We ran PET-OMat-S (machine-learned potential) on AlPd2Sr2 (#43) and found that its volume is 25.1 Å3/atom. When it is measured, the volume is 24.52 Å³/atom (293 K, diffraction).

We ran HSE06 hybrid DFT on Mn6CAs2 (#162) (10 GPa) (remark: doubtful) and found that its volume is 14.6 Å3/atom.

We ran PET-MAD-S 1.6 (machine-learned potential) on K2RbTlCl4 (#10) and found that its volume is 32.8 Å3/atom.

When Zn2PbSe2Te (#156) is calculated with DFT (PBEsol), the volume is 28.4 Å3/atom.

When Ga2Hf4S (#12) is calculated with DFT (PBEsol), the volume is 18.4 Å3/atom.

When Fe4CrV (#216) is calculated with r2SCAN meta-GGA (remark: doubtful), the volume is 12.9 Å3/atom.

We ran DFT (PBEsol) on Fe4CoSn2 (R-3m) and found that its volume is 13.4 Å3/atom.

We ran r2SCAN meta-GGA on NbAg3SeTe3 (#46) and found that its volume is 32.2 Å3/atom.

We ran r2SCAN meta-GGA on Hf5Se4 (#87) and found that its volume is 21.2 Å3/atom.

When naphthalene (#14) (1.5 GPa) is calculated with MACE-MPA-0+D3(BJ) (machine-learned potential) (remark: doubtful: it relaxed to a cell whose proportions differ from the given one's by over 8%), the volume is 8.8 Å3/atom. When C10H8 (P21/c) at ambient pressure is measured, the volume is 10.22 Å³/atom (173 K, diffraction).

When Al3Ru2 (#139) is calculated with r²SCAN-L, the volume is 13.6 Å3/atom.

When Ti5Al2C2N (R-3m) is calculated with r2SCAN meta-GGA, the volume is 12.9 Å3/atom.

When V2MnAl (P42/mmc) is calculated with PET-OMat-S (machine-learned potential), the volume is 12.8 Å3/atom.

We ran DFT (PBEsol) on SnTe (Pm-3m) and found that its volume is 27.6 Å3/atom. In the lab, SnTe (Fm-3m) shows a volume of 31.45 Å³/atom (diffraction).

We ran HSE06+D3 on W2TiO8 (#164) and found that its volume is 15.5 Å3/atom.

We ran B1WC on LiSb3O4Br2 (Amm2) and found that its volume is 16.8 Å3/atom.

When ordered Ta1.5Nb0.5Mo (#139) (ε_biax = +0.5% in the (001) plane) is calculated with DFT (PBEsol), the volume is 16.8 Å3/atom.

When tetraindium tritelluride (#58) (ε_biax = -4.5% in the (100) plane) is calculated with PET-OMat-S+D3(BJ) (machine-learned potential), the volume is 30.0 Å3/atom. In experiments on unstrained In4Te3 (Pnnm), the volume is 31.62 Å³/atom (diffraction).

We ran r2SCAN meta-GGA on Al4Ga2P3Sb3 (#25) and found that its volume is 24.6 Å3/atom.

When CuCoO4 (#109) (4 GPa) is calculated with HSE06 hybrid DFT, the volume is 8.7 Å3/atom.

We ran r2SCAN meta-GGA on ZrBa6O8 (#225) and found that its volume is 20.8 Å3/atom.

We ran DFT (PBEsol) on pyrochlore indium germanate (ε_biax = +0.75% in the (111) plane) and found that its volume is 10.7 Å3/atom. Measurements on unstrained In2Ge2O7 (C2/m) find a volume of 12.73 Å³/atom (300 K, diffraction).

When W3Ru3AgAl (Pmm2) is calculated with r2SCAN meta-GGA, the volume is 15.0 Å3/atom.

We ran DFT (PBEsol) on AuSrAs (#194) and found that its volume is 24.1 Å3/atom.

We ran HSE06 hybrid DFT on InTe (Pm-3m) and found that its volume is 28.1 Å3/atom. Experimentally, InTe (Fm-3m) has a volume of 29.22 Å³/atom (diffraction).

When Al8Fe4Hf (#139) (2.5 GPa) is calculated with DFT (PBEsol), the volume is 13.4 Å3/atom.

We ran SevenNet-l3i5 (machine-learned potential) on C49 zirconium disilicide and found that its volume is 16.9 Å3/atom. In the lab, it shows a volume of 16.71 Å³/atom (diffraction).

When La5Bi4Sb (Immm) is calculated with DFT (PBEsol), the volume is 34.9 Å3/atom.

We ran MACE-MPA-0 (machine-learned potential) on Al2CoFe (#123) (ordered P4/mmm structure with 33% unlike-atom pairs) and found that its volume is 11.6 Å3/atom.

We ran r2SCAN meta-GGA on Co6BGa2 (P-62m) (spins ferromagnetic) (remark: doubtful) and found that its volume is 10.9 Å3/atom.

When antimony selenobromide (#156) (ordered P3m1 structure with 12% unlike-atom pairs) is calculated with rev-vdW-DF2, the volume is 29.5 Å3/atom.

When Sr3MoS6 (C2/m) is calculated with HSE06 hybrid DFT, the volume is 25.5 Å3/atom.